According to HSE06, orthorhombic ordered Ge₀.₂₅Si₀.₇₅O₂ (Cmmm) (in the unit cell of SnSi₃O₈) has a calculated electronic band gap of 4.7 eV.

According to HSEsol, orthorhombic Ta₃O₈ (Pmma) (-1.5% [010] uniaxial strain) has a calculated electronic band gap of 0.0 eV.

At the LDA (VWN) level, La5Y3Sb8 (R-3m) shows a calculated electronic band gap of 0.0 eV.

According to r2SCAN0, tetragonal LiAlSnSe₄ (I4̄) has a calculated electronic band gap of 3.6 eV.

At the PBEsol level, tetragonal Pd₁₀Au₂SeS (I4/mmm) shows a calculated electronic band gap of 0.0 eV.

At the QSGW level, rhombohedral SrAl₂ZrO₆ (R32) (in the unit cell of BaAl₂ZrO₆) shows a calculated electronic band gap of 6.3 eV.

According to HSE06, rhombohedral Mg₇S₅Se₂ (R3̄m) ((0001) in-plane biaxial strain of -0.8%) has a calculated electronic band gap of 2.9 eV.

At the evGW@r2SCAN level, tetragonal silver orthothiophosphate (Ag₃PS₄) (I4̄2m) ((001) in-plane biaxial strain of -3%) shows a calculated electronic band gap of 2.4 eV. When unstrained Ag3PS4 (Pmn21) is measured, the band gap is 2.43 eV (powder, diffuse reflectance).

At the r2SCAN+SOC level, tetragonal Hf₃Ta₃In₂ (I4mm) shows a calculated electronic band gap of 0.0 eV.

At the GW (G0W0 from r2SCAN) level, a 2D slab of WMoS₃Se (uniaxial strain εyy = -1%, y in-plane and ⊥ shortest lattice vector) shows a calculated electronic band gap of 2.7 eV.

According to GW (G0W0 from HSE06), monoclinic NaLiV₂Se₃S (C2/m) ((001) in-plane biaxial strain of +1.5%) has a calculated electronic band gap of 0.9 eV.

At the LDA level, C12H4Br4Se2S4 (P-1) (remark: doubtful: the gap is so narrow that the bands may be crossed or inverted) shows a calculated electronic band gap of 0.1 eV.

According to HSE06, monoclinic Cs₂HfF₄Br₂ (C2/m) ((001) in-plane biaxial strain of +2%) has a calculated electronic band gap of 6.3 eV.

According to PBEsol, Hf3In2 (R-3m) (at 2 GPa) has a calculated electronic band gap of 0.0 eV.

According to revTPSS, rhombohedral CaY₃Al₈ (R3m) has a calculated electronic band gap of 0.0 eV.

According to vdW-DF2, Ag3AuO6 (P1) has a calculated electronic band gap of 0.2 eV.

At the TM level, trigonal TiZrPtS₆ (P3m1) (pressurized to 1 GPa) shows a calculated electronic band gap of 0.2 eV.

According to HSE06, SrIrPdO6 (P312) has a calculated electronic band gap of 1.6 eV.

According to HISS, Ta3ReS6Se2 (Imm2) (-3% biaxial strain in the (010) plane) has a calculated electronic band gap of 0.0 eV.

According to vdW-DF3-opt1, tetragonal calcium titanium trioxide (I4/mcm) (-2.25% [001] uniaxial strain, lateral dimensions fixed) has a calculated electronic band gap of 2.4 eV. As measured, unstrained CaTiO3 (Pnma) has a band gap of 3.51 eV (powder, 295 K, UV-vis).

According to DD-r2SCANH, monoclinic C₂₈H₁₆N₂ (C2/c) (+1.2% [010]/[001] shear strain) (remark: doubtful: the k-mesh, or the interpolation on it, may be too coarse) has a calculated electronic band gap of 2.7 eV.

According to HSE06, triclinic C₄H₁₂I₄N₂ (P1̄) has a calculated electronic band gap of 2.9 eV.

At the rev-vdW-DF2 level, In2TiTe3 (P21/m) shows a calculated electronic band gap of 0.0 eV.

According to DD-r2SCANH, monoclinic C₂H₁₂Ga₂N₂ (P2₁/c) (+0.75% [001]/[010] shear strain) has a calculated electronic band gap of 7.8 eV.